First-principles data

Compound  Symmetry  System  expt.  Functional  Result
NbSSe  P3m1  -  -  PBE+D3(BJ)  lattice constant a 3.370 Å; c-axis lattice parameter 5.909 Å; theoretical density 5.828 g/cm³; mean NN distance 2.511 Å; mean spacing of neighbouring layers 5.909 Å
Zr₃CN₂  P3̄m1  -  -  DFT (PBE)  lattice constant a 3.280 Å; c-axis lattice parameter 8.020 Å
InGa5N6  Cm  -  -  DFT (PBE)  lattice constant a 12.12 Å; cell parameter along the b axis 3.273 Å; c-axis lattice parameter 7.797 Å; theoretical density 6.090 g/cm³; mean NN distance 1.978 Å; angle between the a and c axes of the conventional cell 105.1 degrees
palladium  Fm3̄m  substitutional Pt dopant (Pt_Pd), 1 in 27  -  DFT (PBE)  lattice constant a 3.944 Å; ⟨d⟩ from the doped site to its 12 NNs 2.788 Å; change in average atomic volume 0.062 %
MoWSSe₃  P3m1  -  -  rev-vdW-DF2  lattice constant a 3.268 Å; c-axis lattice parameter 12.87 Å
NbTa₂N₃  Cm  -  -  DFT (PBEsol)  lattice constant a 7.653 Å; cell parameter along the b axis 2.927 Å; c-axis lattice parameter 5.824 Å; angle between the a and c axes of the conventional cell 102.0 degrees
ordered GaP₀.₁₂₅As₀.₈₇₅  Pm  Ge replacing Ga (Ge_Ga) (site 5 of 8), 12.5% Ge  -  DFT (PBEsol)  lattice constant a 6.885 Å; cell parameter along the b axis 4.027 Å; c-axis lattice parameter 13.05 Å; ⟨d⟩ from the doped site to its 4 NNs 2.488 Å; change in average atomic volume 1.260 %
EuGe2-type calcium disilicide  P3̄m1  -  a = 3.85, c = 5.2 Å (diffraction); CaSi2 (C12, R-3m): density = 2.5 g/cm³  DFT (PBEsol)  lattice constant a 3.869 Å; c-axis lattice parameter 4.832 Å; theoretical density 2.551 g/cm³; mean NN distance 2.589 Å; closest atom–atom distance 2.385 Å
Co₂ZnS₄  I4₁/amd  Mn replacing Co (Mn_Co), 1 in 8  -  DFT (PBEsol)  lattice constant a 6.729 Å; c-axis lattice parameter 9.502 Å; ⟨d⟩ from the doped site to its 6 NNs 2.281 Å; change in average atomic volume 0.769 %
lead disulfide  I4/mcm  -  -  DFT (PBEsol)  lattice constant a 6.070 Å; c-axis lattice parameter 7.460 Å
Mn₂CrO₆  -  free-standing 2D crystal  -  DFT (PBE)  lattice constant a 5.019 Å; mean NN distance 1.924 Å; out-of-plane distance between the outermost atoms 1.909 Å; mean bond length at the Mn site for 6-fold coordination 1.923 Å
ZnNiTa₆  Pm3̄  -  -  DFT (PBEsol)  lattice constant a 5.077 Å
ScLiS₂  P3m1  N replacing S (N_S) (site 6 of 6), 1 in 18  -  DFT (PBE)  lattice constant a 3.916 Å; c-axis lattice parameter 19.69 Å; ⟨d⟩ from the doped site to its 3 NNs 2.054 Å; change in average atomic volume -3.856 %
ordered AlP₀.₇₅As₀.₂₅  Pm  Ge replacing Al (Ge_Al) (site 5 of 8), 4.17% Ge  -  DFT (PBEsol)  lattice constant a 9.549 Å; cell parameter along the b axis 3.923 Å; c-axis lattice parameter 9.559 Å; ⟨d⟩ from the doped site to its 4 NNs 2.418 Å; change in average atomic volume -0.061 %
magnesium metasilicate  R3c  F replacing O (F_O), 1 in 24  -  r2SCAN meta-GGA  lattice constant a 4.866 Å; c-axis lattice parameter 12.78 Å; ⟨d⟩ from the doped site to its 4 NNs 2.052 Å; change in average atomic volume 3.851 %
MnCr₂O₄  I4₁/amd  -  -  DFT (PBEsol)  lattice constant a 5.901 Å; c-axis lattice parameter 8.342 Å
CuAl₂  P3̄m1  Ga replacing Al (Ga_Al), 1 in 18  -  DFT (PBEsol)  lattice constant a 2.850 Å; c-axis lattice parameter 6.136 Å; ⟨d⟩ from the doped site to its 12 NNs 2.765 Å; change in average atomic volume 0.012 %
C54 TiSi2  Fddd  -  a = 4.8, b = 8.268, c = 8.552 Å (diffraction, on the paper's own axes)  DFT (PBEsol)  lattice constant a 4.757 Å; cell parameter along the b axis 8.169 Å; c-axis lattice parameter 8.510 Å
TlCsClBr  P4mm  -  -  DFT (PBE)  lattice constant a 4.856 Å; c-axis lattice parameter 7.310 Å
Al₅GaN₆  R3  Ge replacing Ga (Ge_Ga), 1 in 4  -  DFT (PBE)  lattice constant a 5.457 Å; c-axis lattice parameter 15.23 Å; ⟨d⟩ from the doped site to its 4 NNs 2.039 Å; change in average atomic volume 0.854 %
ordered TiCl₁.₅Br₁.₅  -  free-standing 2D crystal  -  DFT (PBE)  lattice constant a 6.352 Å; out-of-plane distance between the outermost atoms 2.898 Å
Ta  Im-3m  -  a = 3.3 Å (bcc, bulk), density = 16.65 g/cm³ (bcc)  DFT (PBEsol)  lattice constant a 3.285 Å; theoretical density 16.95 g/cm³; mean NN distance 2.845 Å; mean bond length at the Ta site for 8-fold coordination 2.845 Å
Ag2NiSn  P4/nmm  Cd substituting for Ag (13-fold site), 6.25% Cd  -  r2SCAN meta-GGA  lattice constant a 4.259 Å; c-axis lattice parameter 7.377 Å; ⟨d⟩ from the doped site to its 13 NNs 2.929 Å; change in average atomic volume 0.712 %
MgCd2Zn2O5  R3m  Ga substituting for Cd (site 1 of 2), 1 in 6  -  DFT (PBE)  lattice constant a 3.383 Å; c-axis lattice parameter 41.97 Å; ⟨d⟩ from the doped site to its 4 NNs 1.896 Å; change in average atomic volume -1.585 %